InAl₄Sb₄P [Cm, monoclinic] by r²SCAN → highest zone-center phonon frequency of the computed cell 392.0 1/cm, formation energy referenced to the Cm phases of InAl₄Sb₅ and InAl₄P₅ 28.32 meV/atom
YO₂ [Amm2, orthorhombic] by MACE-MPA-0 (machine-learned potential) → highest zone-center phonon frequency of the computed cell 758.6 1/cm
FrKBrCl [P2/m] by r²SCAN → highest zone-center phonon frequency of the computed cell 135.6 1/cm, formation energy referenced to the R3̄m phases of FrKCl₂ and FrKBr₂ 8.704 meV/atom
Sc₂SiGe [Pm, monoclinic] by PET-OMAD-S (machine-learned potential) → highest zone-center phonon frequency of the computed cell 353.9 1/cm, formation energy referenced to the Cmcm phases of ScSi and ScGe 7.657 meV/atom
Mg₂CdHgS₂Se₂ [Pmm2, orthorhombic] by HSE06 → highest zone-center phonon frequency of the computed cell 331.2 1/cm, formation energy referenced to the Pmm2 phases of Cd₃HgS₂Se₂ and Mg₃HgS₂Se₂ 0.496 meV/atom
Cs₂CaBr₂I₂ [I4/mmm, tetragonal] by r²SCAN → highest zone-center phonon frequency of the computed cell 205.2 1/cm
SnHfSiGeO₇ [P1, triclinic] by r²SCAN → highest zone-center phonon frequency of the computed cell 953.5 1/cm
zincblende AlSb by PBEsol → highest zone-center phonon frequency of the computed cell 335.8 1/cm
Rb₂NaRhI₄Br₂ [C2/m, monoclinic] by r²SCAN → highest zone-center phonon frequency of the computed cell 233.9 1/cm, formation energy referenced to the P3̄m1 phases of Rb₂NaRhBr₆ and Rb₂NaRhI₆ 0.182 meV/atom
IrNiCuAl₃ [P4mm, tetragonal] by SevenNet-l3i5 (machine-learned potential) → highest zone-center phonon frequency of the computed cell 371.9 1/cm
Ni2PdO4 [Cmmm] by HSE12s (remark: not the ground state) → highest zone-center phonon frequency of the computed cell 656.4 1/cm, max. atomic spin moment m_s 1.823 Bohr magnetons
Cu2AuSbSe4 [I-42m] by HSE06 → highest zone-center phonon frequency of the computed cell 236.9 1/cm
wurtzite ZnTe by PBEsol → highest zone-center phonon frequency of the computed cell 186.2 1/cm
NaMnSb [P4/nmm, tetragonal], -1.5% uniaxial strain along [100] by r²SCAN → highest zone-center phonon frequency of the computed cell 208.7 1/cm, max. atomic spin moment m_s 4.388 Bohr magnetons, energy difference ΔE with respect to the unstrained lattice 1.064 meV/atom, uniaxial stress (+ tensile, − compressive) -0.860 GPa; vs lab value: unstrained NaMnSb (P4/nmm): ordered moment = 4.08 μB (powder, for Mn, 24 K, neutron diffraction)
Ba6InGaO10 [I-42m] by MACE-MPA-0 (machine-learned potential) → highest zone-center phonon frequency of the computed cell 566.3 1/cm
AgF₃ [R3̄c, rhombohedral] by PBEsol → highest zone-center phonon frequency of the computed cell 542.3 1/cm
BaScSb [P4/nmm] by PBEsol → highest zone-center phonon frequency of the computed cell 226.4 1/cm
Cd₂HgZnSTe₃ [Amm2, orthorhombic] by LDA → highest zone-center phonon frequency of the computed cell 246.1 1/cm, formation energy referenced to the Amm2 phases of Cd₃ZnSTe₃ and Hg₃ZnSTe₃ -4.364 meV/atom
1T-PtS₂ [P3̄m1, trigonal] by r²SCAN+D3(BJ) → highest zone-center phonon frequency of the computed cell 367.1 1/cm
In₄P₃Sb [Pmm2, orthorhombic] by HSE06 → highest zone-center phonon frequency of the computed cell 326.6 1/cm
Na₂MnSnS₄ [I4̄, tetragonal], +1% biaxial strain in the (001) plane by r²SCAN → highest zone-center phonon frequency of the computed cell 356.4 1/cm, max. atomic spin moment m_s 4.331 Bohr magnetons, energy difference ΔE with respect to the unstrained lattice 0.290 meV/atom, average in-plane stress (tensile positive) 0.193 GPa
KLi₂As [Pmmn, orthorhombic] by PBEsol+D3(BJ) → highest zone-center phonon frequency of the computed cell 462.8 1/cm
Ac4N2SeO2 [C2/m] by MACE-MPA-0 (machine-learned potential) → highest zone-center phonon frequency of the computed cell 432.3 1/cm
PtPdAgIn [Cmm2, orthorhombic] by PET-MAD-S 1.6 (machine-learned potential) → highest zone-center phonon frequency of the computed cell 181.4 1/cm